tetragonal In2AlP2As (space group I-4m2, tetragonal) / HSE06@PBE / calculated energy band gap: 1.63 eV
defect chalcopyrite HgAl2S4 / DFT (PBEsol) / VRH shear modulus G: 22.49 GPa / Young's modulus (Voigt–Reuss–Hill average): 57.00 GPa / elastic stiffness c11: 58.92 GPa / elastic stiffness c12: 27.44 GPa / elastic stiffness c13: 34.02 GPa
tetragonal LaVBN (space group P4/nmm, tetragonal) / DFT (r2SCAN) (remark: doubtful) / elastic stiffness c44: 72.61 GPa / isotropic Poisson ratio (VRH): 0.279 / polycrystalline P-wave velocity: 6.248 km s⁻¹ / polycrystalline transverse sound velocity: 3.462 km s⁻¹ / Debye temperature from elastic constants: 472.8 K
tetragonal ScYAl2N4 (space group P4mm, tetragonal) / DFT (PBEsol) (remark: without LO-TO splitting) / highest Γ-point phonon frequency: 802 cm^-1
tetragonal YPS4 (space group I-4, tetragonal), constrained to the InPS4 lattice / DFT (r2SCAN) / effective mass of electrons: 4.09 mₑ
tetragonal ScInN2 (space group P-4m2, tetragonal), biaxially strained by +1% in the (001) plane / rSCAN / hole effective mass m_h* harmonically averaged over directions: 1.180 mₑ / energy relative to the unstrained structure: 0.949 meV/atom / direction-averaged in-plane stress σ_ip (positive for tension): 1.244 GPa
tetragonal NaMgAs (space group P4/nmm, tetragonal), biaxially strained by -2% in the (001) plane / TASK / hole effective mass m_h* harmonically averaged over directions: 0.596 mₑ
hexagonal MgZnO2 (space group P-6m2, hexagonal), -2% strain applied along the [1-100] axis / PET-OMat-S (machine-learned potential) / V/N: 11.6 Å^3/atom
rock-salt TiN (space group Fm-3m), -2% uniaxial strain along [111] / GFN1-xTB (tight binding) / V/N: 9.1 Å^3/atom [measured: unstrained TiN (Fm-3m): volume = 9.49 Å³/atom (diffraction)]
AuSb2 (space group Pa-3) / DFT (PBE) / average DOS within approximately ±0.4 eV of the Fermi level: 0.430 states/eV per atom
trigonal SiGe (space group P-3m1, trigonal) / DFT (LDA) (remark: doubtful: the gap is so narrow that the bands may be crossed or inverted) / calculated energy band gap: 0.07 eV [measured: Si0.5Ge0.5 (alloy, amorphous): optical gap = 1.43 eV (film, hydrogenated a-Si,Ge:H, about 50 at.% Ge, magnetron sputtered, Tauc plot)]
alpha-Ti, at 4.5 GPa / DFT (r2SCAN) / V/N: 16.7 Å^3/atom [measured: Ti (P63/mmc) at ambient pressure: volume = 17.64 Å³/atom (diffraction)]